## SrMoF₆ in I4/m, tetragonal
DFT-PBEsol results
remark: without LO-TO splitting
highest-frequency Γ mode without LO–TO splitting: 634 1/cm

## molybdenum diphosphide in Cmc2₁, orthorhombic, -1% uniaxial strain along [100]
DFT-HSE06 results
computed band gap: 0.00 eV
observed: unstrained MoP2 (orthorhombic Cmc21): band gap = 0 eV (metallic, no gap)

## K₂InF₅ in P4/mmm, tetragonal
PET-MAD-S 1.6 (machine-learned potential) results
ΔHf: -2.91 eV atom⁻¹

## RuPtGa₂ in P4/mmm, tetragonal
DFT-PBEsol results
elastic stiffness coefficient c33: 269.1 GPa
elastic stiffness coefficient c44: 74.63 GPa
Poisson's ratio (Hill): 0.351
longitudinal wave velocity of the polycrystalline aggregate: 4.882 km s⁻¹
isotropic aggregate VS: 2.338 km s⁻¹
Debye characteristic temperature from elastic data: 325.5 K

## VGeO₄ in I-4, tetragonal, -3% uniaxial strain along [001]
DFT-r2SCAN results
cell volume per atom: 17.7 Å3/atom

## CaMg₃AsSe₂Cl in Immm, orthorhombic
PBE0 results
computed band gap: 2.50 eV

## Sc₄Au₃In in R-3m, rhombohedral, +1% biaxial strain in the (10-10) plane
PET-OMat-S (machine-learned potential) results
strain energy per atom: 1.698 meV per atom
mean in-plane stress σ∥ (positive = tensile): 1.314 GPa

## TaAu in Pmmn, orthorhombic
PET-OMAD-S (machine-learned potential) results
VRH shear modulus G: 49.35 GPa
VRH Young's modulus: 136.9 GPa
Poisson's ratio (Hill): 0.387
longitudinal wave velocity of the polycrystalline aggregate: 3.825 km s⁻¹
isotropic aggregate VS: 1.644 km s⁻¹
Debye characteristic temperature from elastic data: 214.3 K

## B₄PAsSb₂ in R3m, rhombohedral, -0.5% uniaxial strain along [11-20]
DFT-r2SCAN results
strain energy per atom: 0.313 meV per atom
axial stress under uniaxial loading (tensile positive): -1.316 GPa

## La₂AlSbTe₆ in Cm, monoclinic
DFT (LDA) results
remark: doubtful
electron effective mass m*: 0.42 m_0

## LiCu₂VS₃Se in Cm, monoclinic
DFT-r2SCAN results
computed band gap: 1.04 eV

## CuAgCdSiTe₄ in I-4, tetragonal
PET-OMat-S (machine-learned potential) results
compression modulus: 43 GPa

## Sc₃HfSn₂N₂ in P3m1, trigonal
DFT-r2SCAN results
near-Fermi-level density of states (DOS, window half-width ≈ 0.2 eV): 0.352 states/eV per atom

## BaSrAuP in F-43m
PET-MAD-S 1.6 (machine-learned potential) results
ΔHf: -1.04 eV atom⁻¹

## nickel monoboride in Cmcm, orthorhombic
TM results
near-Fermi-level density of states (DOS, window half-width ≈ 0.2 eV): 0.280 states/eV per atom
Fermi-surface average of vF: 4.655 10⁵ m/s

## RbScO₂ in P6₃/mmc, hexagonal, at 4.5 GPa
DFT-PBEsol results
remark: without LO-TO splitting
highest-frequency Γ mode without LO–TO splitting: 605 1/cm

## ScCuSn in P6₃mc, hexagonal
DFT-PBEsol results
near-Fermi-level density of states (DOS, window half-width ≈ 0.2 eV): 0.204 states/eV per atom
polarization-averaged intraband plasma energy: 2.167 eV
ab-plane unscreened plasma frequency: 2.433 eV
intraband plasma energy for polarisation parallel to the c axis: 1.497 eV
direction-averaged ρλ: 49.95 10⁻¹⁶ Ω m²
in-plane ρ0 × λ (⊥ c): 40.83 10⁻¹⁶ Ω m²

## LiNbOsPb in F-43m, cubic
DFT-r2SCAN results
density ρ: 12.49 g/cm³
average nearest-neighbor distance: 2.779 Å
lattice constant a: 6.418 Å
⟨d⟩ from the Pb site to its 8 NNs: 2.779 Å

## Ti₄Pd in I4/mmm, tetragonal
DFT-r2SCAN results
softest optical mode frequency at q = 0 (negative if unstable): 125.7 1/cm

## SbSO in I4/mmm, tetragonal, +1% uniaxial strain along [110]
DFT-HSE06 results
cell volume per atom: 17.4 Å3/atom

## YAgSe2 in P-3m1
r²SCAN+D3(BJ)-ATM results
reciprocal of the direction-averaged inverse hole effective mass: 0.343 m_0

## silver lanthanum molybdate in I-4, tetragonal, +3% biaxial strain in the (001) plane, other dimensions held
DFT-r2SCAN results
low-frequency dielectric constant: 15.9

## hafnium disulfide in R-3m, rhombohedral, +1% uniaxial strain along [0001], other dimensions held
PBE0 results
computed lowest direct bandgap: 3.733 eV

## Ta₂ZnAl in Amm2, orthorhombic
DFT-r2SCAN results
cell volume per atom: 16.2 Å3/atom

## ordered Ta₀.₅Nb₀.₅Mo₃ in P4/mmm, tetragonal, +1% biaxial strain in the (100) plane
DFT-r2SCAN results
lattice parameter c: 6.435 Å
density ρ: 10.82 g/cm³
average nearest-neighbor distance: 2.748 Å
shortest Nb–neighbor distance in the first coordination shell: 2.749 Å
maximum first-shell bond length around niobium: 2.782 Å
lattice strain perpendicular to the (100) planes: -0.936 %

## zinc blende tin carbide
MS0 results
alloy formation energy referenced to the Fd-3m phases of carbon and tin: 839.9 meV per atom

## Cd₂Zn₄S₃Se₃ in P3m1, trigonal, -0.5% biaxial strain in the (10-10) plane
DFT-PBEsol results
strain energy per atom: 0.383 meV per atom
mean in-plane stress σ∥ (positive = tensile): -0.547 GPa

## Ta₃ZrC₄ in P-6m2, hexagonal
DFT-PBEsol results
near-Fermi-level density of states (DOS, window half-width ≈ 0.2 eV): 0.440 states/eV per atom
VRH shear modulus G: 145.7 GPa
VRH Young's modulus: 377.5 GPa
elastic stiffness coefficient c11: 549.4 GPa
elastic stiffness coefficient c12: 171.6 GPa
elastic stiffness coefficient c13: 202.1 GPa

## ordered Mo₀.₅W₀.₅O₂Cl₂ in Pm, monoclinic
r²SCAN+rVV10 results
ω_max(Γ) of the simulation cell: 993.8 1/cm
ΔH_mix relative to WO₂Cl₂ (Pmc21) and MoO₂Cl₂ (Pmc21): 2.376 meV per atom

## ZrNbMoIr in F-43m, cubic
MACE-MPA-0 (machine-learned potential) results
softest optical mode frequency at q = 0 (negative if unstable): 142.3 1/cm

## Mg₂Pt₅Cu in I4/mmm, tetragonal
DFT-PBEsol results
computed band gap: 0.00 eV

## NaAg₄Br₅ in I4/mmm, tetragonal
PET-OMat-S (machine-learned potential) results
compression modulus: 34 GPa